Crystal & Space group & Method & Result & measured \\
\hline
CaMnSi & I4/mmm & r2SCAN & average volume per atom 20.4 Å³ per atom & CaMnSi (P4/nmm): volume 20.82 Å³/atom (diffraction) \\
KScW2O8 & P-3m1 & r2SCAN & net magnetic moment μ 0.00 μB per atom & - \\
nickel manganese vanadium oxide NiMn2VO6 & P1, #1 & r2SCAN+U+rVV10 & theoretical E_gap 1.14 eV & - \\
strontium vanadium oxide SrV4O9 & P4/n, #85 & r2SCAN+U & maximum altermagnetic spin splitting 0.07 eV; mean altermagnetic band splitting 0.024 eV; E(lowest non-altermagnetic order) − E(lowest altermagnetic order) -0.1 meV per magnetic atom & - \\
cesium manganese chromium selenide CsMnCrSe2 & I-4m2, #119 & r2SCAN & net magnetic moment μ 0.00 μB per atom & - \\
bismuth bromide (BiBr3) & P2_1/c, #14 & r2SCAN+D4 & theoretical minimum direct band gap 2.94 eV & - \\
LiRhIrAs & P4/nmm & r2SCAN & average volume per atom 12.8 Å³ per atom & - \\
calcium lanthanum cobalt carbide CaLa3Co3C3 & Pmmm, #47 & r2SCAN & theoretical E_gap 0.00 eV & - \\
Na5Au12 & I-4m2 & r2SCAN & bulk modulus B0 83 GPa & - \\
Ce2Co15Al2 & R-3m & PBEsol & base-10 logarithm of the Kondo temperature in K 4.0; P(4f⁰) for Ce (Kondo model) 45 %; energy-averaged 4f-shell hybridization (−3 eV ≤ E − EF ≤ 0) 238 meV & - \\
cobalt manganese tungsten oxide Co2Mn2W3O13 & Cmm2, #35 & PBE & average volume per atom 30.4 Å³ per atom & - \\
Ce2Cr2Mn6Al9 intermetallic & R-3m, #166 & r2SCAN & largest atomic magnetic moment 3.48 μ_B; μ0M 0.67 T; absolute DOS spin polarization at EF 57 % & - \\
Fe5CoGa2 intermetallic & Amm2, #38 & r2SCAN & average volume per atom 12.1 Å³ per atom & - \\
scandium nickel silicide Sc3Ni7Si5 & Fmm2, #42 & r2SCAN & average volume per atom 13.6 Å³ per atom & - \\
rubidium iron zinc arsenide RbFeZnAs2 & P4_2/mmc, #131 & r2SCAN+rVV10 & volumetric mass density 5.10 g/cm³; energy relative to competing phases -24 meV atom⁻¹; atomization energy per atom 3.14 eV/atom & - \\
strontium copper fluoride Sr5Cu2F12 & C2/m, #12 & r2SCAN+rVV10 & average volume per atom 15.6 Å³ per atom & - \\